{"compound": "RbAu4In2 intermetallic", "space_group": "I4/mcm", "system": "+1.6% axial strain in the [001] direction", "method": "DFT (PBE)", "remark": "doubtful", "mean density of states in a window of roughly ±0.4 eV centred on E_F [states/eV per atom]": 0.370, "strain energy [meV/atom]": 2.342}
{"compound": "rock-salt RbI", "method": "PET-OMAD-S (machine-learned potential)", "V/N [A^3/atom]": 48.5, "experiment": "volume = 49.21 Å³/atom (diffraction)"}
{"compound": "HfPb", "space_group": "Pm-3m", "method": "DFT (PBE)", "mean density of states in a window of roughly ±0.2 eV centred on E_F [states/eV per atom]": 1.292, "⟨v_F⟩ [10⁵ m/s]": 3.277}
{"compound": "gadolinium copper antimonide GdCuSb2", "space_group": "P4/nmm", "system": "-1% biaxial strain parallel to (100)", "method": "DFT (PBE)", "magnetic moment per atom [μB per atom]": 1.72}
{"compound": "copper aluminum chloride CuAlCl4", "space_group": "P2/m", "system": "-1.2% axial strain in the [100] direction", "method": "DFT (r2SCAN)", "electron effective mass [m_e]": 0.48}
{"compound": "scandium tantalum niobium oxide Sc2TaNbO8", "space_group": "P2", "system": "-0.75% axial strain in the [001] direction", "method": "DFT (r2SCAN)", "strain energy [meV/atom]": 0.470, "applied uniaxial stress (σ > 0 for tension) [GPa]": -1.669}
{"compound": "strontium barium hafnium oxide SrBaHf2O6", "space_group": "P4/mmm", "method": "DFT (PBEsol)", "formation energy from the elements [eV/atom]": -3.47}
{"compound": "Al4TeSe2S", "system": "sheet, +3% biaxial strain in its plane", "method": "PBE+D3(BJ)", "computed E_g [eV]": 1.68}
{"compound": "hafnium zirconium sulfide HfZrS4", "system": "atomically thin sheet, ε = +3.6% along the shortest lattice translation, zero transverse strain", "method": "HSE06@PBE", "VBM depth below vacuum [eV]": 7.03}
{"compound": "Nb2CN", "space_group": "R-3m", "method": "DFT (PBEsol)", "V/N [A^3/atom]": 11.0}
{"compound": "Bi2O2Se", "space_group": "R-3m", "method": "PBE+D3(BJ)", "unit cell dimension a [Å]": 3.789, "c [Å]": 24.37, "ρ [g/cm^3]": 8.695, "mean nearest-neighbor separation [Å]": 2.459}
{"compound": "rubidium lithium lutetium chloride Rb2LiLuCl6", "space_group": "R-3m", "method": "DFT (r2SCAN)", "V/N [A^3/atom]": 27.3}